lime (CaO) by LDA (remark: of the electrons alone, at long wavelengths) -> refractive index 1.97, birefringence 0.000; vs measured: refractive index = 1.837 (at 600 nm)
KSb<sub>5</sub>S<sub>8</sub> in No. 7 by HSE06+D3 -> volume 24.1 Å³ per atom